Simulation summary

## PdNiSi2 [P4mm, #99]
PET-OMat-S (machine-learned potential) results
incompressibility: 160 GPa

## CuZnSn [Fmmm], (110) surface, 6.8 Å film
DFT-PBEsol results
remark: doubtful: it includes the strain energy of another functional's geometry
γ_surf: 1.03 J m-2

## ordered Sn0.25Ge0.5Si0.25O2 [C2, #5]
DFT-PBEsol results
electron effective mass m*: 0.53 mₑ

## HfSSe [P3m1], sheet, 1 layer
MS2 results
remark: doubtful: it includes the strain energy of another functional's geometry
cleavage energy E_cl: -0.01 J m-2

## Al2AsSb [R3m], (11-20) surface, 12.7 Å film
DFT-PBEsol results
computed E_gap: 0.69 eV

## SrF2 [I4/mmm, #139], point defect V_Sr⁰, biaxially strained by -2.25% in the (001) plane, cell of 24 atoms
DFT-PBEsol results
total spin moment per cell: 2 μ_B
largest single-site spin moment (m_max): 0.145 μ_B

## GeBiSbTe4 [R3m], sheet, 2 layers
LAK results
remark: doubtful
CBM depth below vacuum: 4.90 eV

## zinc-blende AlAs [F-43m]
DFT (LDA) results
atomic volume: 22.6 Å3/atom
expt.: volume 22.67 Å³/atom (diffraction)

## ordered Sc0.5Al0.5N [P3m1, #156], point defect V_Al⁰, 36 atoms/cell
DFT-PBEsol results
total spin moment per cell: 3.001 μ_B
largest single-site spin moment (m_max): 0.437 μ_B

## CoAuSe4 [P21/c, #14], (010) surface, film thickness 6.0 Å
RPBE results
remark: doubtful: it includes the strain energy of another functional's geometry
γ_surf: 0.18 J m-2

## K4Na2Al2AsP3 [Cm]
DFT-PBE results
mean bond length at the As site for 2-fold coordination: 2.564 angstrom
mean bond length at the P site for 2-fold coordination: 2.452 angstrom

## LaCoO3 [R-3c], Ni substituting for Co, 1 in 8
HSEsol results
total spin moment per cell: 3 μ_B
largest single-site spin moment (m_max): 1.659 μ_B

## L12 AuCu3 [Pm-3m], (111) surface, 12.9 Å film
PBEsol+D3 results
WF: 4.99 eV

## CuSeS [Pmn21]
DFT-PBE results
heat of formation: -0.08 eV/atom

## NaMnP [P4/nmm], (100) surface, 11.1 Å film
DFT-PBE results
WF: 3.23 eV

## Nb2Si3C5 [Cm, #8], point defect V_Si⁰ (site 2 of 2), 30-atom supercell, referenced to the pure elements
DFT (r2SCAN) results
E_form: 1.42 eV